Simulation summary

[r2SCAN] NbTi2Si2C5 (P3m1): unit-cell parameter a = 3.238 Å, unit-cell parameter c = 13.47 Å, mass per unit volume = 4.139 g/cm^3, average nearest-neighbor distance ⟨d_NN⟩ = 1.952 Å
[MACE-MPA-0 (machine-learned potential)] KVF2Cl2 (P4/mmm): single-crystal elastic constant C44 = 11.73 GPa, Poisson's ratio ν_H in the Hill approximation = 0.292, polycrystalline P-wave velocity = 5.532 km/s, transverse sound velocity v_t of the polycrystalline aggregate = 2.998 km/s, θ_D from the mean sound velocity = 354.9 K
[HSE06] trigonal Mn2Fe3Al4 (P-3m1) (remark: doubtful): electronic DOS in a window of about ±0.2 eV centered on the Fermi energy = 0.196 states/eV per atom, DOS spin polarization near E_F = 18.24 %, max. atomic spin moment m_s = 3.490 μ_B
[SCAN] tetragonal MgLa2CoCu (P4/mmm): electronic DOS in a window of about ±0.2 eV centered on the Fermi energy = 0.615 states/eV per atom
[rVV10] monoclinic V2Se3 (C2/m), +0.8% axial strain in the [010] direction: mean atomic volume = 20.3 Å³ per atom
[PET-OMat-S (machine-learned potential)] monoclinic Sc5SiSeS3 (Cm), (010) plane strained biaxially by -2.4%: mean atomic volume = 18.2 Å³ per atom
[PBEsol] monoclinic ScHOSe (P21/m), constrained to the LuHOSe lattice: transverse sound velocity v_t of the polycrystalline aggregate = 2.565 km/s, θ_D from the mean sound velocity = 341.2 K
[PET-OMat-S (machine-learned potential)] monoclinic NpCuSe2 (P21/c): mean atomic volume = 21.8 Å³ per atom [experiment: volume 21.90 Å³/atom (100 K, diffraction)]